- AgCl [P63mc], (10-10) surface, 10.9 Å film: DFT (PBE) ionization potential (IP) 6.4 eV [expt.: AgCl (Fm-3m): ionisation energy 7.55 eV (UPS)]
- (0 0 1)-oriented ReSTe surface [F4̄3m], d_slab = 10.0 Å: DFT (PBE) (remark: doubtful: it includes the strain energy of another functional's geometry) surface energy per unit area 0.6 J/m²
- SiC [P63/mmc], (11-20) surface, 8.6 Å film: DFT (PBEsol) surface energy per unit area 2.9 J/m² [expt.: SiC (phase not stated): mean surface energy 2.8 J/m² (ceramic)]
- Ti₂CSn MAX phase, Sb replacing Sn (SbSn), substitution level 1/8: DFT (PBE) density of states within about 0.4 eV of the Fermi energy 0.506 states/eV per atom
- MgZn4Se3Te2 [Cm], As substituting for Se (next to 4 Zn), 16.7% As: r2SCAN meta-GGA computed widest band gap in the vicinity of the Fermi level 1.727 eV, computed electronic gap between occupied and empty levels 0.000 eV
- (0 1 0)-oriented NbTaP₂ surface [Pc], d_slab = 4.7 Å: DFT (PBEsol) average nearest-neighbour interatomic distance 2.482 Å, film thickness t from the outermost nuclear positions 3.801 Å, minimum distance between any two atoms 2.443 Å
- Zr₂Si₃Ge [C2]: PET-OMat-S (machine-learned potential) volume per atom 17 Å^3/atom
- CsCl-type CuSc, neutral Sc monovacancy (VSc), 32 atoms per supercell: DFT (PBE) mean radial shift ⟨Δr⟩ of the defect's first neighbours (negative if inward) 0.121 Å, largest displacement of a host atom 0.130 Å
- Tl₂Pt [I4/mcm]: r²SCAN+SOC density of states within about 0.4 eV of the Fermi energy 0.406 states/eV per atom
- 3R graphite (C), 2D slab, 3-layer slab: rVV10 work function φ 4.3 eV [expt.: C (P63/mmc): work function 4.8 eV (film, 7 layers, Kelvin probe force microscopy in ultra-high vacuum)]
- Pb₄S₂SeTe [R3m]: BLYP (remark: doubtful) hole effective mass (harmonic mean over directions) 0.150 m₀
- Na₂K₂SiGeAs₄ [C2]: DFT (PBEsol) computed energy gap 0.6 eV